{"compound": "ordered Ga₀.₈₇₅Al₀.₁₂₅As", "space_group": "#156", "system": "Cd substitutional on Ga (site 2 of 7), substituted fraction x = 1/21", "method": "r2SCAN", "lattice constant a [Å]": 3.999, "lattice constant c [Å]": 26.49, "mean distance from the doped site to its 4 nearest neighbours [Å]": 2.595, "change in volume per atom [%]": 0.710}
{"compound": "SnSi₄C₃Ge₂", "space_group": "#156", "method": "r2SCAN", "lattice constant a [Å]": 3.485, "lattice constant c [Å]": 14.68}
{"compound": "Ti₄RuAlN₂", "space_group": "#187", "system": "Ir substitutional on Ru, substituted fraction x = 1/4", "method": "r2SCAN", "lattice constant a [Å]": 2.955, "lattice constant c [Å]": 13.34, "mean distance from the doped site to its 12 nearest neighbours [Å]": 2.815, "change in volume per atom [%]": 0.111}
{"compound": "ordered Hf₀.₅Ti₀.₅F₃", "space_group": "#225", "system": "O substitutional on F, O doping level: 16.7%", "method": "PBEsol", "lattice constant a [Å]": 8.015, "mean distance from the doped site to its 2 nearest neighbours [Å]": 1.861, "change in volume per atom [%]": -4.357}
{"compound": "Mg₄Pd₃", "space_group": "#148", "method": "r2SCAN", "lattice constant a [Å]": 11.96, "lattice constant c [Å]": 5.543}
{"compound": "CuMn₂S₄", "space_group": "#141", "system": "Co substitutional on Mn, substituted fraction x = 1/8", "method": "r2SCAN", "lattice constant a [Å]": 6.944, "lattice constant c [Å]": 9.834, "mean distance from the doped site to its 6 nearest neighbours [Å]": 2.299, "change in volume per atom [%]": -2.095}
{"compound": "CaLaN₄", "space_group": "#5", "system": "Hf substitutional on Ca, substituted fraction x = 1/4", "method": "r2SCAN", "lattice constant a [Å]": 6.444, "lattice constant b [Å]": 4.204, "lattice constant c [Å]": 6.296, "mean distance from the doped site to its 10 nearest neighbours [Å]": 2.616, "change in volume per atom [%]": -0.474}
{"compound": "SrCa₂Zn₂Si₂", "space_group": "#166", "method": "r2SCAN", "lattice constant a [Å]": 4.202, "lattice constant c [Å]": 36.14, "density [g/cm³]": 3.197, "mean distance to the nearest neighbour [Å]": 2.754, "shortest distance between two atoms [Å]": 2.427}
{"compound": "CaTl₂O₄", "space_group": "#63", "system": "Ge substitutional on Tl, substituted fraction x = 1/12", "method": "r2SCAN", "lattice constant a [Å]": 3.325, "lattice constant b [Å]": 11.01, "lattice constant c [Å]": 10.49, "mean distance from the doped site to its 6 nearest neighbours [Å]": 1.958, "change in volume per atom [%]": -1.026}
{"compound": "MgLa₂Y", "space_group": "#99", "method": "r2SCAN", "lattice constant a [Å]": 3.779, "lattice constant c [Å]": 9.191, "density [g/cm³]": 4.947, "mean distance to the nearest neighbour [Å]": 3.426, "shortest distance between two atoms [Å]": 3.292}
{"compound": "Cu₅Al₄", "space_group": "#139", "method": "r2SCAN", "lattice constant a [Å]": 7.873, "lattice constant c [Å]": 3.735}
{"compound": "Nb₅Ga₂Sb", "space_group": "#140", "method": "r2SCAN", "lattice constant a [Å]": 6.802, "lattice constant c [Å]": 12.21}
{"compound": "strontium metasilicate", "space_group": "#221", "system": "Bi substitutional on Si, substituted fraction x = 1/8", "method": "r2SCAN", "lattice constant a [Å]": 3.873, "mean distance from the doped site to its 6 nearest neighbours [Å]": 2.326, "change in volume per atom [%]": 18.70}
{"compound": "LiHfRhPb", "space_group": "#216", "method": "HSE06", "lattice constant a [Å]": 6.460, "density [g/cm³]": 12.21, "mean distance to the nearest neighbour [Å]": 2.797, "mean distance from Hf to its 8 nearest neighbours [Å]": 2.797}
{"compound": "Mg₄Ag₃In", "space_group": "#123", "system": "Ga substitutional on In, substituted fraction x = 1/4", "method": "r2SCAN", "lattice constant a [Å]": 4.655, "lattice constant c [Å]": 6.949, "mean distance from the doped site to its 14 nearest neighbours [Å]": 3.100, "change in volume per atom [%]": -1.214}
{"compound": "Au₇AgIn₂Sn₂", "space_group": "#12", "system": "Ga substitutional on Sn, substituted fraction x = 1/4", "method": "PBEsol", "lattice constant a [Å]": 5.520, "lattice constant b [Å]": 5.520, "lattice constant c [Å]": 17.25, "mean distance from the doped site to its 5 nearest neighbours [Å]": 2.782, "change in volume per atom [%]": -1.073}
{"compound": "TaW4S9Te", "space_group": "R3m", "method": "r2SCAN+rVV10", "lattice constant a [Å]": 3.236, "lattice constant c [Å]": 93.98}
{"compound": "CaMg₁₁Pd", "space_group": "#12", "system": "Cd substitutional on Mg (next to 10 Mg), Cd doping level: 4.55%", "method": "r2SCAN", "lattice constant a [Å]": 5.701, "lattice constant b [Å]": 14.17, "lattice constant c [Å]": 7.741, "mean distance from the doped site to its 10 nearest neighbours [Å]": 3.016, "change in volume per atom [%]": -0.898}
{"compound": "Mg₄Zn₃O₇", "space_group": "#139", "system": "Ag substitutional on Zn (site 2 of 2), Ag doping level: 16.7%", "method": "r2SCAN", "lattice constant a [Å]": 2.991, "lattice constant c [Å]": 30.42, "mean distance from the doped site to its 6 nearest neighbours [Å]": 2.222, "change in volume per atom [%]": 2.487}
{"compound": "Ir2ZnGa", "space_group": "Fm-3m", "system": "Sn substituting for Ga, 1 in 8", "method": "r2SCAN", "lattice constant a [Å]": 6.046, "mean distance from the doped site to its 8 nearest neighbours [Å]": 2.665, "change in volume per atom [%]": 1.450}
{"compound": "B₄PAs₂Sb", "space_group": "#8", "system": "S substitutional on As (site 1 of 2), substituted fraction x = 1/12", "method": "r2SCAN", "lattice constant a [Å]": 11.29, "lattice constant b [Å]": 3.417, "lattice constant c [Å]": 5.926, "mean distance from the doped site to its 4 nearest neighbours [Å]": 2.051, "change in volume per atom [%]": -0.566}
{"compound": "eta-AuSn4", "space_group": "Ccce", "method": "r2SCAN", "lattice constant a [Å]": 6.490, "lattice constant b [Å]": 12.03, "lattice constant c [Å]": 6.533, "density [g/cm³]": 8.746, "mean distance to the nearest neighbour [Å]": 2.892, "mean distance from Au to its 8 nearest neighbours [Å]": 2.897, "experiment": "a = 6.516 Å (298 K, Bond X-ray diffractometry, on the paper's own axes); AuSn4 (η, PtSn4 type, Aea2): density = 9.2 g/cm³"}
{"compound": "Ca₄IrO₆", "space_group": "#167", "system": "Fe substitutional on Ir, substituted fraction x = 1/4", "method": "r2SCAN", "lattice constant a [Å]": 9.279, "lattice constant c [Å]": 11.11, "mean distance from the doped site to its 6 nearest neighbours [Å]": 1.916, "change in volume per atom [%]": -1.209}
{"compound": "hexagonal cadmium selenide", "system": "Sb substitutional on Cd, substituted fraction x = 1/18", "method": "r2SCAN", "lattice constant a [Å]": 4.363, "lattice constant c [Å]": 7.122, "mean distance from the doped site to its 4 nearest neighbours [Å]": 2.861, "change in volume per atom [%]": 1.695}